Calculated properties

rVV10 gives alpha-SrAl2O4 an E_f of -3.25 eV per atom. When SrAl2O4 (P21) is measured, the formation enthalpy is -2325 kJ/mol (298 K, Barin's thermochemical tables). PBEsol gives the Co-Ga compound CoGa3 [P42/mnm] an E_f of -0.30 eV per atom. Experiment gives CoGa3 (P42/mnm) a formation enthalpy of -117.6 kJ/mol (powder, 298 K, direct synthesis calorimetry). HSEsol gives Mo3Sb7 [Im-3m] an E_f of -0.08 eV per atom. r²SCAN+D3 gives Co3Sn2S2 [R-3m] an E_f of -0.33 eV per atom. r²SCAN+rVV10 gives GdFe3(BO3)4 [R32] an E_f of -2.44 eV per atom. LDA gives antifluorite Li2Te an E_f of -1.07 eV per atom. Measurements on it find a formation enthalpy of -1.23 eV/atom (298 K). r²SCAN+D4 gives half-Heusler HoNiSb an E_f of -1.02 eV per atom. SCAN predicts that LaSbS2Br2 [P21/c] has an E_f of -1.49 eV per atom. PET-OMATPES (a learned potential that was trained on r²SCAN), at its own relaxed structure and not DFT's predicts that B2 NiAl [Pm-3m] has an E_f of -0.68 eV per atom. Experimentally, it has a formation enthalpy of -118 kJ/mol (ordered). r²SCANh gives NdFeO3 (neodymium iron oxide) [Pnma] an E_f of -2.84 eV per atom. Experimentally, NdFeO3 (Pnma) has a formation enthalpy of -1358 kJ/mol (298.15 K, solid-state electrochemical cells and DSC). PBEsol gives half-Heusler YPtSb an E_f of -1.23 eV per atom. r2SCAN predicts that LaRhO3 [Pnma] has an E_f of -2.37 eV per atom. SCAN predicts that cubic spinel CdCr2O4 has an E_f of -2.20 eV per atom. RPBE gives Fe2SiO4 [Pnma] an E_f of -1.54 eV per atom. When it is measured, the formation enthalpy is -1479.9 kJ/mol (fayalite, 298 K). HSE06 predicts that Sr2Si5N8 [Pmn21] has an E_f of -1.27 eV per atom. PBE0 predicts that NaYbP2S6 [P-1] has an E_f of -0.94 eV per atom. r²SCAN+rVV10 predicts that cubic perovskite CsCaCl3 [Pm-3m] has an E_f of -2.69 eV per atom. LDA predicts that Ba3MgTa2O9 (barium magnesium tantalum oxide) [P-3m1] has an E_f of -3.39 eV per atom. r²SCAN+D3 predicts that Ba2In2Se5 (barium indium selenide) [Pbca] has an E_f of -1.53 eV per atom. rev-vdW-DF2 gives ScAg2 [I4/mmm] an E_f of -0.34 eV per atom. HSE06+D3 predicts that alpha-NaFeO2-type KBiSe2 has an E_f of -0.91 eV per atom. BLYP predicts that D03 Fe3Si has an E_f of -0.14 eV per atom. As measured, Fe3Si (Fm-3m) has a formation enthalpy of -0.2439 eV/atom. PBE predicts that marcasite-type RuP2 [Pnnm] has an E_f of -0.63 eV per atom. revPBE+D3 predicts that L21 Ni2NbAl has an E_f of -0.46 eV per atom.